At the r²SCAN level, Rb2BaPt2(CN)8 (space group P4/mmm) shows a net magnetic moment μ of 0.00 Bohr magnetons per atom.

According to vdW-DF-cx, trigonal Bi₂S₅Sr₂ (space group P3̄m1, #164) has a net magnetic moment μ of 0.00 Bohr magnetons per atom.

According to r²SCAN, tetragonal Cu₉SrZn₂ (space group I4₁/amd, #141) has a mean interband contribution to Im ε between 800 and 2500 nm of 51.6, a mean absorption cross section per unit volume of a small sphere in water at wavelengths from 700 to 1350 nm of 1.7 μm² per μm³ and a mean absorption cross section per unit volume of a small sphere in water at wavelengths from 400 to 700 nm of 23.7 μm² per μm³.

According to r²SCAN, the (001) surface of TiWAu (space group P4/nmm) has an E_surf of 1.58 J/m2.

According to r2SCAN+U, RaSrCu2O4 (space group P4/mmm) has an elastic shear modulus of 66 GPa and a tensile modulus of 165 GPa.

According to PBEsol, for the best-conducting or the mean polarisation, hexagonal Pt₂SnY (space group P6₃/mmc, #194) (wavelength: 555, thickness: 200) (remark: above a zero of ε1 at 2.11 eV that is too damped to count) has an energy of the first plasmon for the polarisation of highest conductivity or averaged over polarisations of 12.92 eV.

According to HSE06, TlSe-type InS₂Tl (space group I4/mcm, #140) has a theoretical minimum direct band gap of 1.40 eV and a theoretical band gap including spin-orbit coupling of 1.18 eV. Experimentally, InS2Tl (monoclinic layered, C2/c) has a smallest direct gap of 2.28 eV (300 K, optical measurements) and a band gap of 2.23 eV (300 K, optical measurements).

According to r²SCAN, a (0001)-oriented surface of hexagonal AlGe (space group P6₃/mmc, #194) (remark: perhaps lowered by a distortion) has an E_surf of 0.20 J/m2.

At the HSE06 level, PbMg2GeN4 (space group Pmn21) shows a theoretical band gap Eg of 1.80 eV.

At the r²SCAN level, Heusler InNi₂Ti shows an elastic shear modulus of 52 GPa and a tensile modulus of 141 GPa.

At the r²SCAN level, a (114)-oriented surface of orthorhombic Ca₃In₄Mg₄ (space group Immm, #71) shows a work function φ of 3.61 eV.

According to r²SCAN, ZrNb2C2 (space group Immm) has an enthalpy of formation of -0.74 eV/atom.